DFT results

Ta8V [I4/mmm] by MACE-MPA-0 (machine-learned potential) => elastic constant C44 41.62 GPa, Poisson's ratio (Hill average) 0.401, longitudinal speed of sound in a polycrystal 4.016 km/s, transverse speed of sound in a polycrystal 1.631 km/s, elastic Debye temperature 210.9 K
NbP [I41md] by rev-vdW-DF2 => elastic constant C44 104.7 GPa, Poisson's ratio (Hill average) 0.257, longitudinal speed of sound in a polycrystal 7.239 km/s, transverse speed of sound in a polycrystal 4.139 km/s, elastic Debye temperature 542.2 K; vs measured: C44 109 GPa (tetragonal non-centrosymmetric, single crystal, 77 K, ultrasound pulse-echo)
NiCu3Al3 [R3m] by EAM (force field) (remark: doubtful: it relaxed to a cell whose proportions differ from the given one's by over 8%) => elastic constant C44 23.15 GPa, Poisson's ratio (Hill average) 0.365, longitudinal speed of sound in a polycrystal 4.559 km/s, transverse speed of sound in a polycrystal 2.099 km/s, elastic Debye temperature 292.8 K
Co₄PdNi [P6̄m2] by EAM (force field) => elastic constant C44 51.92 GPa, Poisson's ratio (Hill average) 0.351, longitudinal speed of sound in a polycrystal 5.182 km/s, transverse speed of sound in a polycrystal 2.483 km/s, elastic Debye temperature 364.6 K
Li₂MgCdSb₂ [P4̄m2] by MACE-MPA-0+D3(BJ) (machine-learned potential) => elastic constant C44 26.08 GPa, Poisson's ratio (Hill average) 0.319, longitudinal speed of sound in a polycrystal 3.929 km/s, transverse speed of sound in a polycrystal 2.026 km/s, elastic Debye temperature 236.5 K
AuAl₈ [I4/mmm] by EAM (force field) => elastic constant C44 26.67 GPa, Poisson's ratio (Hill average) 0.366, longitudinal speed of sound in a polycrystal 4.962 km/s, transverse speed of sound in a polycrystal 2.278 km/s, elastic Debye temperature 298.7 K
Ba2AlO4 [I4/mmm] by SevenNet-l3i5 (machine-learned potential) => elastic constant C44 31.28 GPa, Poisson's ratio (Hill average) 0.299, longitudinal speed of sound in a polycrystal 4.872 km/s, transverse speed of sound in a polycrystal 2.610 km/s, elastic Debye temperature 349.9 K
TaFe₄Zn [F4̄3m] by GGA-PBEsol => elastic constant C44 115.1 GPa, largest spin moment on one atom 1.562 μB, Poisson's ratio (Hill average) 0.294, longitudinal speed of sound in a polycrystal 5.776 km/s, transverse speed of sound in a polycrystal 3.118 km/s, elastic Debye temperature 451.6 K
TaRuCoAl9 [R3] by PET-OMat-S (machine-learned potential) => elastic constant C44 78.39 GPa, Poisson's ratio (Hill average) 0.294, longitudinal speed of sound in a polycrystal 6.010 km/s, transverse speed of sound in a polycrystal 3.247 km/s, elastic Debye temperature 436.2 K
ScCu2O4 [I41/a] by MACE-MPA-0 (machine-learned potential) => elastic constant C44 52.71 GPa, Poisson's ratio (Hill average) 0.336, longitudinal speed of sound in a polycrystal 6.758 km/s, transverse speed of sound in a polycrystal 3.361 km/s, elastic Debye temperature 518.2 K
Hf₆RhPb₂ [P6̄2m] by SevenNet-0 (machine-learned potential) => elastic constant C44 33.54 GPa, Poisson's ratio (Hill average) 0.409, longitudinal speed of sound in a polycrystal 3.154 km/s, transverse speed of sound in a polycrystal 1.236 km/s, elastic Debye temperature 149.5 K
Nb₃MoRu₂ [P4/mmm] by MACE-MPA-0 (machine-learned potential) => elastic constant C44 58.42 GPa, Poisson's ratio (Hill average) 0.367, longitudinal speed of sound in a polycrystal 5.697 km/s, transverse speed of sound in a polycrystal 2.614 km/s, elastic Debye temperature 345.0 K
Co₂NiGa₃ [P4/mmm] by MACE-MPA-0 (machine-learned potential) (remark: doubtful: it relaxed to a cell whose proportions differ from the given one's by over 8%) => elastic constant C44 92.81 GPa, Poisson's ratio (Hill average) 0.338, longitudinal speed of sound in a polycrystal 5.318 km/s, transverse speed of sound in a polycrystal 2.633 km/s, elastic Debye temperature 383.1 K
CaLaAuZn [F4̄3m] by GGA-PBEsol => elastic constant C44 28.80 GPa, Poisson's ratio (Hill average) 0.313, longitudinal speed of sound in a polycrystal 3.505 km/s, transverse speed of sound in a polycrystal 1.828 km/s, elastic Debye temperature 210.1 K
AgAuSn [F4̄3m] by r²SCAN => elastic constant C44 9.45 GPa, Poisson's ratio (Hill average) 0.460, longitudinal speed of sound in a polycrystal 2.980 km/s, transverse speed of sound in a polycrystal 0.812 km/s, elastic Debye temperature 97.90 K
ZrFe₂Sn [Fm3̄m] by r²SCAN => elastic constant C44 116.1 GPa, Poisson's ratio (Hill average) 0.243, longitudinal speed of sound in a polycrystal 6.167 km/s, transverse speed of sound in a polycrystal 3.594 km/s, elastic Debye temperature 482.4 K
Sc₃Sn [Pm3̄m] by GGA-PBEsol => elastic constant C44 43.38 GPa, Poisson's ratio (Hill average) 0.297, longitudinal speed of sound in a polycrystal 4.872 km/s, transverse speed of sound in a polycrystal 2.619 km/s, elastic Debye temperature 310.9 K
wurtzite mercury telluride [P6₃mc] by GGA-PBEsol => elastic constant C44 11.42 GPa, Poisson's ratio (Hill average) 0.352, longitudinal speed of sound in a polycrystal 2.755 km/s, transverse speed of sound in a polycrystal 1.317 km/s, elastic Debye temperature 135.2 K; vs measured: HgTe (F-43m): Poisson's ratio 0.344 (isotropic average of measured elastic constants), longitudinal speed of sound 2.76 km/s (298 K), Debye temperature 141.5 K
Ca2ZnO3 [P-3m1] by rigid-ion Morse (force field) => elastic constant C44 82.35 GPa, Poisson's ratio (Hill average) 0.318, longitudinal speed of sound in a polycrystal 6.777 km/s, transverse speed of sound in a polycrystal 3.502 km/s, elastic Debye temperature 509.1 K
InMnGaBr₆ [P312] by LDA => elastic constant C44 11.55 GPa, largest spin moment on one atom 4.163 μB, magnetocrystalline anisotropy (positive for an easy axis) 0.021 meV/atom, magnetocrystalline anisotropy per volume (positive for an easy axis) 0.115 MJ/m³, orbital moment of the most magnetic element 0.025 μB, Poisson's ratio (Hill average) 0.336
MnAl2HfO6 [R3] by GGA-PBEsol (remark: not the ground state) => elastic constant C44 83.12 GPa, largest spin moment on one atom 4.203 μB, Poisson's ratio (Hill average) 0.290, longitudinal speed of sound in a polycrystal 6.895 km/s, transverse speed of sound in a polycrystal 3.751 km/s, elastic Debye temperature 580.8 K
Fr₂NiH₄ [I4/mmm], in the unit cell of Fr₂PtH₄ by PET-MAD-S 1.6 (machine-learned potential) => elastic constant C44 3.69 GPa, Poisson's ratio (Hill average) 0.272, longitudinal speed of sound in a polycrystal 1.878 km/s, transverse speed of sound in a polycrystal 1.051 km/s, elastic Debye temperature 115.4 K
Sr2Ir4InGe3 [P-4m2] by PET-OMat-S (machine-learned potential) => elastic constant C44 43.49 GPa, Poisson's ratio (Hill average) 0.339, longitudinal speed of sound in a polycrystal 3.990 km/s, transverse speed of sound in a polycrystal 1.967 km/s, elastic Debye temperature 242.2 K
LuScO3 [R3c] by MACE-MPA-0 (machine-learned potential) => elastic constant C44 86.21 GPa, highest zone-centre vibration of the computed cell 604.4 cm⁻¹, Poisson's ratio (Hill average) 0.282, longitudinal speed of sound in a polycrystal 6.231 km/s, transverse speed of sound in a polycrystal 3.435 km/s, elastic Debye temperature 488.4 K